Computed values

- AlB2-type MgB2: PBEsol volume 9.5 Å³ per atom [measured: volume = 9.68 Å³/atom (diffraction)]
- tetragonal ordered Sc2TiMg0.5Zn0.5N in I4/mmm: r2SCAN+D3(BJ) volume 16.1 Å³ per atom